DFT results

In experiments on SnV3 (Pm-3n), a = 4.98 Å (diffraction). When A15 SnV$_3$ is calculated with DFT-PBEsol, the lattice parameter a is 4.899 Å.
When Os$_2$RbO$_6$ beta-pyrochlore is calculated with LAK, the spin magnetic moment μ$_S$ on the osmium atom is 1.06 Bohr magnetons.
In the lab, InSb (F-43m) shows a = 6.47 Å (zinc blende, principal phase of zone-levelled In-Sb-Te ingot, X-ray diffraction). We ran AM05 on zinc-blende InSb in F-43m and found that its lattice parameter a is 6.539 Å.
In the lab, SrB6 (Pm-3m) shows a = 4.19 Å (cubic hexaboride). When SrB$_6$ in Pm-3m is calculated with RPBE, the lattice parameter a is 4.228 Å.
When ZrRb$_2$F$_6$ in P-3m1 is calculated with HSE06+D3, the computed VBM–CBM gap is 9.25 eV.
We ran DFT-r2SCAN on Al$_2$Fe$_3$Si$_4$ in Cmcm and found that its enthalpy of formation is -0.25 eV/atom.
Measurements on Mg2Si (Fm-3m) find a Debye temperature of 450 K (300 K). We ran BLYP on cubic Mg$_2$Si and found that its P-wave velocity is 7.48 km/s, its transverse sound velocity is 4.76 km/s and its θ$_D$ is 556 K.
In the lab, GaV4Se8 (rhombohedral lacunar spinel, R3m) shows a saturation moment per atom of 0.06462 μB (single crystal, in a saturating field, SQUID magnetometry). When lacunar spinel GaV4Se8 in F-43m is calculated with DFT-PBE, the net spin moment is 0.38 μ_B/atom.
Experimentally, Hg3Tl2S4 (C2/c) has an optical gap of 2.05 eV (at an unstated temperature). When Hg$_3$Tl$_2$S$_4$ in C2/c (structure relaxed with r2SCAN+rVV10) is calculated with HISS, the computed VBM–CBM gap is 2.60 eV.
As measured, V2Ba3O8 (R-3m) has a band gap of 3.57 eV (powder, UV-vis diffuse reflectance). We ran TASK on palmierite-type V$_2$Ba$_3$O$_8$ (structure relaxed at the r²SCAN level) and found that its computed smallest valence-to-conduction band separation at the same k-point is 4.75 eV.
We ran optB86b-vdW on rock-salt EuS and found that its spin magnetic moment μ$_S$ on the europium atom is 6.69 Bohr magnetons.
When KCN (cubic, Fm-3m) is measured, the bulk modulus is 14.3 GPa (single crystal, 298 K, derived from single-crystal elastic constants). We ran PBE+D3 on antiferroelectric KCN and found that its bulk modulus B$_0$ is 17 GPa.